r2SCAN run on AuCu3-type ThSn3, -1% biaxial strain parallel to (001) finished: average DOS within approximately ±0.2 eV of the Fermi level = 0.679 states/eV per atom, strain energy E_s = 1.097 meV per atom, average in-plane stress (σ_xx + σ_yy)/2 (tensile > 0) = -0.625 GPa
rVV10 run on gallium mononitride (P-6m2, #187) (remark: without LO-TO splitting) finished: highest optical phonon frequency at Γ = 694 cm^-1; vs experimental value: GaN (F-43m): highest zone-centre phonon 552 cm⁻¹
WC run on Ag2Mg2CS (P4mm, #99) finished: computed electronic band gap = 0.34 eV
PBEsol+D3(BJ) run on magnesium monosulfide (P3m1, #156), under biaxial strain of +2% in the (0001) plane, other dimensions fixed finished: strain energy E_s = 7.463 meV per atom, average in-plane stress (σ_xx + σ_yy)/2 (tensile > 0) = 2.539 GPa
PBE run on Ga6PAs5 (Cm, #8) finished: electron effective mass = 0.02 m_0
PET-MAD-S 1.6 (machine-learned potential) run on InGa3N4 (P3m1, #156) finished: enthalpy of formation = -0.48 eV per atom
PBEsol run on InAlO3 (P63/mmc, #194), +1% biaxial strain parallel to (0001) finished: a-axis length = 3.288 Å, unit-cell edge length c = 11.80 Å, theoretical density = 5.704 g/cm^3, average nearest-neighbor distance = 1.942 Å, shortest In nearest-neighbour distance = 2.181 Å, maximum distance from In to its first-shell neighbors = 2.181 Å
LDA run on thallic arsenate (I-4, #82) (remark: doubtful: it relaxed to a cell whose proportions differ from the given one's by over 8%) finished: electron effective mass = 0.48 m_0
PET-OMat-S (machine-learned potential) run on Ti2SiGeO8 (Imm2) finished: V/N = 9.8 A^3/atom
HSE06 run on CaMgCl4 (P4/mmm, #123) finished: computed minimum direct band gap = 4.581 eV
r2SCANh run on Cd4HgTe5 (R3m), +1.6% biaxial strain in the (0001) plane finished: computed electronic band gap = 0.89 eV; vs experimental value: unstrained Cd4HgTe5 (alloy, F-43m): band gap 1.05 eV (300 K, optical transmission)
r2SCAN run on Ni8SiGe3 (P-6m2, #187) finished: average DOS within approximately ±0.4 eV of the Fermi level = 0.537 states/eV per atom
HSE06@PBE run on YBiSbO4Br (I4/mmm), +0.75% biaxial strain in the (001) plane finished: computed minimum direct band gap = 2.525 eV
HSEsol run on tetragonal silicon(IV) sulfide (I-42d, #122), same cell size and shape as GeS2 finished: computed minimum direct band gap = 4.276 eV
PBEsol run on Zn2SSe (Cm, #8) finished: hole effective mass (harmonic mean over directions) = 0.361 m_0
PBE+D3(BJ) run on InB5N4P2 (P3m1, #156) finished: V/N = 11.4 A^3/atom
MS2 run on Rb4MoS4 (P-43m, #215) (remark: doubtful) finished: electron effective mass = 1.48 m_0
PBE run on hexagonal lanthanum sesquioxide, uniaxial ε_[0001] = +2%, ε_⊥ = 0 finished: lowest optical phonon frequency at Γ (imaginary shown as negative) = 93.65 cm^-1, average electronic part of the relative permittivity = 4.725, n_avg (long-wavelength limit, mean over directions) = 2.174, birefringence (n_e − n_o) = -0.039; vs experimental value: unstrained La2O3 (P-3m1): electronic permittivity 4 (refractive index squared), refractive index 2
SCAN run on TiMo2Si6 (C222) finished: average DOS within approximately ±0.2 eV of the Fermi level = 0.365 states/eV per atom
PBE run on Sn3Si (P3m1), -1.5% uniaxial strain along [0001] finished: average DOS within approximately ±0.2 eV of the Fermi level = 0.085 states/eV per atom, strain energy E_s = 2.077 meV per atom, tension-positive uniaxial stress = -1.393 GPa
PBEsol run on Bi (Im-3m) finished: theoretical density = 11.50 g/cm^3, average nearest-neighbor distance = 3.397 Å, a-axis length = 3.922 Å, smallest separation between any bismuth atom and another atom = 3.397 Å; vs experimental value: Bi (rhombohedral, R-3m): density 9.8 g/cm³ (298 K)
PBE run on SnGe2O6 (C222), at 8 GPa finished: V/N = 13.0 A^3/atom
PBEsol run on Ta2Mo3Co3 (Amm2, #38) finished: V/N = 14.1 A^3/atom
PET-OMat-S (machine-learned potential) run on Pt2S2SeTe (Cm, #8), uniaxial strain ∥ [100]: -1% (remark: doubtful: it relaxed to a cell whose proportions differ from the given one's by over 8%) finished: strain energy E_s = 0.113 meV per atom, tension-positive uniaxial stress = -0.191 GPa
PBEsol run on vanadium trichloride, 2D sheet finished: workfunction = 5.72 eV
PBEsol run on marcasite-type RuAs2 (Pnnm), at 8 GPa finished: V/N = 15.9 A^3/atom; vs experimental value: RuAs2 (Pnnm) at ambient pressure: volume 16.61 Å³/atom (diffraction)
PBE run on La3YO6 (R-3), -2% biaxial strain in the (0001) plane finished: electron effective mass = 0.61 m_0
PET-MAD-S 1.6+D3(BJ) (machine-learned potential) run on Ge5SiN8 (F-43m, #216) finished: G_VRH = 189.4 GPa, VRH-averaged elastic modulus E = 458.1 GPa, C11 = 430.8 GPa, C12 = 178.9 GPa, C44 = 248.9 GPa, Poisson's ratio (Voigt–Reuss–Hill average) = 0.209
vdW-DF-cx run on MgZn2O3 (P3m1, #156) finished: V/N = 12.1 A^3/atom
rev-vdW-DF2 run on Sn2Si4C3Ge3 (P3m1) finished: V/N = 17.4 A^3/atom
LDA run on WTiTe4, 2D sheet finished: workfunction = 5.24 eV
GFN1-xTB (tight binding) run on zinc-blende gallium monophosphide (F-43m, #216), under biaxial strain of +2.4% in the (001) plane, other dimensions fixed (remark: without LO-TO splitting) finished: highest optical phonon frequency at Γ = 278 cm^-1; vs experimental value: unstrained GaP (zinc blende, F-43m): highest zone-centre phonon 367 cm⁻¹ (Raman spectroscopy)